{"formula": "(10-12) ScCuSn surface", "sg": "No. 186", "xc": "PET-MAD (on structures that it relaxed, not DFT)", "H2 dissociation barrier starting from the gas-phase molecule, with energies and relaxed structures from a machine-learned interatomic potential [eV]": 0.00, "dissociation barrier of adsorbed H2 (MLIP, on MLIP-relaxed structures) [eV]": 0.07}
{"formula": "(100) Ba3GeO surface", "sg": "No. 221", "xc": "PBE", "E_surf [J/m²]": 0.5}
{"formula": "Sc2Ni3", "sg": "No. 71", "xc": "r²SCAN", "volumetric mass density [g/cm^3]": 5.93, "decomposition energy (negative if stable) [meV atom⁻¹]": 56, "energy of cohesion [eV/atom]": 4.83, "DOS at the Fermi level [per eV per atom]": 1.08}
{"formula": "(110) SmCoSi2 surface", "sg": "No. 63", "xc": "RPBE", "adsorption energy of intact N2 (RPBE) [eV]": -0.41}
{"formula": "threefold vacancy beside Y in ZrO2 at Δμ(O) = −4.5 eV", "xc": "VASP (HSE06 single points, Freysoldt)", "thermal ionisation energy of the first trapped electron [eV]": 1.53, "optical trap depth of the first electron [eV]": 2.55, "defect correlation energy U [eV]": 0.751, "binding energy [eV]": 0.644}
{"formula": "(100) LiYPtSb surface", "sg": "No. 216", "xc": "r²SCAN", "remark": "perhaps lowered by a distortion", "E_surf [J/m²]": 0.2}
{"formula": "NaSrPO4", "sg": "No. 12", "xc": "r2SCAN+rVV10", "net magnetic moment μ [μB per atom]": 0.0}
{"formula": "CuAlSiTe4", "sg": "No. 82", "xc": "r2SCAN+rVV10", "formation enthalpy [eV/atom]": -0.2}
{"formula": "(0001) PbNbS2 surface", "sg": "No. 164", "xc": "r²SCAN", "WF [eV]": 6.2}
{"formula": "SiC: 4H-SiC with 3 O added and 1 C removed, in charge state +2, structure cf0f6b", "xc": "Our DFT code (PBEsol)", "energy change from the start [eV]": -1.37}
{"formula": "ordered CuBr0.75Cl0.25", "sg": "No. 215", "xc": "r2SCAN+rVV10", "volume [Å³/atom]": 21}
{"formula": "Rb2BeGeO4", "sg": "No. 82", "xc": "r²SCAN", "volumetric mass density [g/cm^3]": 4.60, "decomposition energy (negative if stable) [meV atom⁻¹]": 26, "energy of cohesion [eV/atom]": 4.71}
{"formula": "NaAuH2", "sg": "No. 166", "xc": "r²SCAN", "volumetric mass density [g/cm^3]": 6.38, "energy of cohesion [eV/atom]": 2.53}
{"formula": "hcp Tc", "sg": "No. 194", "xc": "PBE", "formation enthalpy [eV/atom]": 0.0}
{"formula": "Cu2CdO4", "sg": "Fddd", "xc": "r²SCAN", "volumetric mass density [g/cm^3]": 5.81, "decomposition energy (negative if stable) [meV atom⁻¹]": 103, "energy of cohesion [eV/atom]": 3.66}
{"formula": "tau-Co23B6", "xc": "r²SCAN", "volumetric mass density [g/cm^3]": 8.45, "decomposition energy (negative if stable) [meV atom⁻¹]": 34, "energy of cohesion [eV/atom]": 5.11, "DOS at the Fermi level [per eV per atom]": 0.78}
{"formula": "ZnMo3S4", "sg": "No. 1", "xc": "HSE06", "calculated lowest direct bandgap [eV]": 1.78}
{"formula": "Si: silicon with 1 As and 2 Ga added, and 1 Si removed, structure dbc25b", "xc": "r²SCAN", "energy change from the start [eV]": -0.39}
{"formula": "Na3LiMo2O8", "sg": "No. 15", "xc": "r²SCAN", "volume [Å³/atom]": 13}
{"formula": "EuCd2Sb2", "sg": "No. 164", "xc": "r2SCAN+rVV10", "elongation of the equilibrium crystal shape": 1, "flatness of the equilibrium crystal habit": 1.04, "weighted surface energy of the Wulff shape [J/m²]": 0.51, "nanoparticle formation energy (size 5 nm) [eV/atom]": -0.490, "contribution of {0001} to the surface area of the equilibrium crystal shape (ECS) [%]": 15}
{"formula": "Pt3Cu2Ga", "sg": "C2/m", "case": "(001) surface", "xc": "r²SCAN", "WF [eV]": 5.3}
{"formula": "Sr3MgNb2O9", "sg": "No. 165", "case": "ion: O, by: vacancy, directions: 1", "xc": "r2SCAN (on a learned potential's structures, which DFT didn't relax again where its forces were small, with any size correction from that potential's own relaxations)", "oxygen vacancy migration energy [eV]": 0.47}
{"formula": "Ni2Cu5Zn4", "sg": "No. 139", "xc": "r²SCAN", "net magnetic moment μ [μB per atom]": 0.0}
{"formula": "(001) BaPaIr2 surface", "sg": "No. 59", "xc": "r²SCAN", "WF [eV]": 1.8}
{"formula": "TiTe3", "sg": "No. 11", "xc": "rev-vdW-DF2", "calculated band gap [eV]": 0.0}
{"formula": "KSiN2H", "sg": "Pca21", "xc": "r2SCAN+rVV10", "volumetric mass density [g/cm^3]": 2.72, "decomposition energy (negative if stable) [meV atom⁻¹]": 64, "energy of cohesion [eV/atom]": 4.37}
{"formula": "Rh6AgGe3Sb", "sg": "No. 187", "xc": "PBE", "net magnetic moment μ [μB per atom]": 0.0}
{"formula": "C14 GdRu2", "expt.": "formation enthalpy -65.1 kJ/mol (powder, direct synthesis calorimetry)", "xc": "r²SCAN", "formation enthalpy [eV/atom]": -0.3}
{"formula": "CsKMg2Cl6", "sg": "No. 187", "xc": "HSE06", "calculated lowest direct bandgap [eV]": 6.53}
{"formula": "ThPd2", "sg": "Cmcm", "case": "(130) surface", "xc": "RPBE", "DFT (RPBE) adsorption energy for H* [eV]": -0.20, "CO adsorption energy using the revised PBE functional of Hammer, Hansen and Nørskov [eV]": -0.84, "RPBE adsorption energy of H relative to that of CO [eV]": 0.64}
{"formula": "Na2SnSe2", "sg": "Pnma", "xc": "r2SCAN+rVV10", "volume [Å³/atom]": 27}
{"formula": "ThRu", "sg": "Pm-3m", "xc": "PBE", "net magnetic moment μ [μB per atom]": 0.0}